Calculated properties

Within LDA, Ge3Se4O2 [P1] is found to have a mean atomic volume of 21.6 Å^3/atom.

Within vdW-DF3-opt1, CuPt2Si [P4/mmm, No. 123] is found to have a mean atomic volume of 13.7 Å^3/atom.

Within r²SCAN, CdPb3Te4 [Pmmm, No. 47] is found to have a mean atomic volume of 33.2 Å^3/atom.

In the lab, CuI (F-43m) shows a volume of 27.74 Å³/atom (diffraction). γ-CuI was studied in PBEsol+SOC, where its mean atomic volume equals 26.2 Å^3/atom.

NiCo2W [P4/mmm, No. 123] was studied in SOGGA, where its mean atomic volume equals 11.2 Å^3/atom.

Within r²SCAN, Mg5SSe4 [I4/mmm, No. 139] is found to have a mean atomic volume of 19.9 Å^3/atom.

Within HSE, ZrV2N [P4/nmm] is found to have a mean atomic volume of 12.8 Å^3/atom.

Au2Cu2SnSb [R3m] was studied in SG4, where its mean atomic volume equals 19.5 Å^3/atom.

Within HSE, Zn3IrBa [I4mm, No. 107] is found to have a mean atomic volume of 22.7 Å^3/atom.

NbSe [P-6m2, No. 187] was studied in r²SCAN, where its mean atomic volume equals 17.9 Å^3/atom.

Experiment gives ZnSiO3 (C2/c) a volume of 11.05 Å³/atom (diffraction). ZnSiO3 [Ibam, No. 72] was studied in GGA-PBEsol, where its mean atomic volume equals 14.0 Å^3/atom.

Within LDA, Rb3K2AgBi2 [R-3m] is found to have a mean atomic volume of 37.3 Å^3/atom.

Sn3TeSe5 [R3] was studied in LDA, where its mean atomic volume equals 25.6 Å^3/atom.

In the lab, unstrained NbSe2 (P-6m2) shows a volume of 21.56 Å³/atom (diffraction). Within rVV10, 1T-NbSe2 [P-3m1, No. 164] (uniaxial strain ε = +1.5% along [1-100]) is found to have a mean atomic volume of 22.9 Å^3/atom.

Within GGA-PBEsol, NiAgCu3 [Imm2] (+3% biaxial strain in the (001) plane) is found to have a mean atomic volume of 12.5 Å^3/atom.

BiSr2I [R-3m, No. 166] was studied in HSE, where its mean atomic volume equals 41.5 Å^3/atom.